First-principles data

[GGA-PBEsol] SnSc2Te4 (space group I-4m2): energy of formation = -0.8 eV/atom
[MACE-MPA-0 (machine-learned potential)] ScBi2GaO6 (space group R-3), -2% biaxial strain in the (0001) plane: volume = 13 Å³/atom
[rSCAN] GeS4Sb2 (space group I-4m2, No. 119): volume = 23 Å³/atom
[LDA+U] ScZnInO4 (space group R3m): mean electron mass = 0.27 m_e
[rev-vdW-DF2] CdZnBr4 (space group P2/m): calculated band gap = 2.7 eV
[rVV10] BN2Sc (space group C2/m, No. 12): density = 3.655 g/cm³, mean distance to the nearest neighbour = 1.656 Å, lattice constant a = 11.23 Å, lattice constant b = 2.710 Å, lattice constant c = 5.552 Å, β of the conventional cell = 115.7 °
[DFT-LDA] C6GeSn3 (space group R3m, No. 160): density of states within about 0.2 eV of the Fermi level = 0.150 states/eV per atom
[rVV10] CrNbSe4 (space group P-6m2, No. 187) (remark: doubtful): elastic constant C33 = 51.71 GPa, elastic constant C44 = 8.61 GPa, Poisson's ratio (Hill average) = 0.290
[MACE-MPA-0 (machine-learned potential)] OZr3 (space group P6322, No. 182): volume = 18 Å³/atom; vs experimental value: OZr3 (R-3c): volume 17.83 Å³/atom (diffraction)
[vdW-DF-cx] GeMg3O4 (space group Cm, No. 8) (remark: doubtful: it includes the strain energy of another functional's geometry): energy of formation = -2.5 eV/atom
[GGA-PBE] Ni (space group Fm-3m), spins alternating (111) planes (remark: doubtful): density of states within about 0.4 eV of the Fermi level = 2.066 states/eV per atom
[PBE+U] Fe2O9Pb3W (space group P-3m1, No. 164): volume = 13 Å³/atom
[MACE-MPA-0 (machine-learned potential)] AlGaIn2O6 (space group Cm, No. 8): energy of formation = -2.0 eV/atom
[GGA-PBEsol] F2INaO2 (space group Cmcm, No. 63) (remark: doubtful): hole mass (harmonic mean over directions) = 2.021 m_e
[GGA-PBEsol] scandium aluminate (space group R3c, No. 161): lattice constant a = 5.070 Å, lattice constant c = 13.14 Å, density = 4.085 g/cm³, mean distance to the nearest neighbour = 1.913 Å, shortest distance from Sc to its first shell of neighbours = 2.057 Å, longest distance from Sc to its first shell of neighbours = 2.195 Å; vs experimental value: ScAlO3 (perovskite, Pnma): density 4.28 g/cm³
[rSCAN] Na2NbO6Ta (space group Pmm2, No. 25), at 12 GPa: volume = 12 Å³/atom
[revPBE+U] EuKPd5Zn5 (space group Cmm2, No. 35), on the lattice of KEuPd5Cu5 (remark: doubtful): density of states within about 0.4 eV of the Fermi level = 0.392 states/eV per atom, spin polarisation near the Fermi level = 2.10 %
[GW (G₀W₀@PBE)] half-Heusler TaFeSb (space group F-43m), -1% biaxial strain in the (001) plane: calculated smallest direct gap = 1.064 eV
[vdW-DF-cx] GeSiVZr (space group Pmm2, No. 25), -2.4% biaxial strain in the (001) plane: density of states within about 0.2 eV of the Fermi level = 0.890 states/eV per atom, energy relative to the unstrained cell = 13.76 meV/atom, mean in-plane stress, positive in tension = -5.798 GPa
[AM05] NbVN2 (space group P3m1): calculated band gap = 0.0 eV
[Tersoff (force field)] SiGe (space group R3m), +0.5% biaxial strain in the (0001) plane: energy relative to the unstrained cell = 0.660 meV/atom, mean in-plane stress, positive in tension = 0.986 GPa
[GGA-PBEsol] rock-salt rubidium bromide (space group Fm-3m, No. 225), -1% biaxial strain in the (001) plane: mean electron mass = 0.36 m_e
[GGA-PBE] P2SeTe (space group R-3m, No. 166): density of states within about 0.2 eV of the Fermi level = 0.469 states/eV per atom
[PW91] BaP2Pd2 (space group I4/mmm, No. 139), started as I4/mmm (remark: doubtful: it includes the strain energy of another functional's geometry): energy relative to the P4/mmm structure = 59.91 meV/atom